{"compound": "SrH2", "space_group": "Fm-3m", "observed": "SrH2 (Pnma): volume 14.93 Å³/atom (293 K, diffraction)", "method": "MACE-MPA-0 (machine-learned potential)", "volume [Å³ per atom]": 16.8}